Computed values

With PBEsol, we obtain for Sr₂GeVO₆ (P-3m1) a density ρ of 5.229 g/cm^3, an average nearest-neighbor distance ⟨dNN⟩ of 2.075 angstrom, an a-axis lattice constant of 5.471 angstrom, a c-axis length of 4.837 angstrom and a mean distance between the vanadium site and the 6 closest atoms of 1.933 angstrom.

With PBEsol, we obtain for Mn₂ZrGeO₆ (R3) (remark: doubtful) a hole eff. mass (directional harmonic avg.) of 5.657 m_e.

With PBEsol, we obtain for CdSiO₃ (C2/m) a conduction-band effective mass of 0.28 m_e.

Calculations on smithsonite (ZnCO₃) (R-3c) ((10-10) plane strained biaxially by +3%) with PBE yield a theoretical minimum direct band gap of 4.269 eV.

Calculations on Zr₇P₄O₈ (P-1) with SevenNet-l3i5 (machine-learned potential) yield a G_VRH of 42.61 GPa, a Hill-averaged Young's modulus of 113.6 GPa, a Poisson's ratio from the Hill-averaged bulk and shear moduli of 0.333, a longitudinal sound velocity vl (polycrystalline) of 5.967 km s⁻¹, a polycrystalline transverse sound velocity of 2.987 km s⁻¹ and a θD from elastic constants of 393.4 K.

Calculations on InAl₅N₆ (R32) with PBE yield an average volume per atom of 11 Å³/atom.

With PET-OMat-S (machine-learned potential), we obtain for ScAlO₃ (R3c) a c44 of 96.68 GPa, a Poisson's ratio from the Hill-averaged bulk and shear moduli of 0.269, a longitudinal sound velocity vl (polycrystalline) of 8.808 km s⁻¹, a polycrystalline transverse sound velocity of 4.951 km s⁻¹ and a θD from elastic constants of 760.4 K. In the lab, ScAlO3 (perovskite, Pnma) shows a longitudinal speed of sound of 10.08 km/s (isotropic aggregate) and a transverse speed of sound of 5.72 km/s (isotropic aggregate value).

Calculations on CuSe (Fm-3m) with PBE+D3(BJ) yield an average volume per atom of 16 Å³/atom. When CuSe (P63/mmc) is measured, the volume is 19.31 Å³/atom (diffraction).

With PBEsol, we obtain for La₂WO₆ (I-42m) ((001) plane strained biaxially by +1%) an a-axis lattice constant of 4.298 angstrom, a c-axis length of 16.05 angstrom, a density ρ of 6.246 g/cm^3, an average nearest-neighbor distance ⟨dNN⟩ of 2.068 angstrom, a shortest bond length from W to its first coordination sphere of 1.788 angstrom and a longest W bond length in the first coordination shell of 1.788 angstrom.

With PBEsol, we obtain for Rb2GeSe3 (C2/m) (+3% biaxial strain in the (001) plane, other dimensions held) an energy difference ΔE with respect to the unstrained lattice of 5.332 meV/atom and an avg. in-plane stress (+ = tension) of 0.799 GPa.

With SCAN, we obtain for HfSnO₄ (Cmmm) a theoretical minimum direct band gap of 2.999 eV.

Calculations on In3Al5Sb8 (Cm) with B3LYP+D3(BJ) yield a theoretical Eg of 1.7 eV.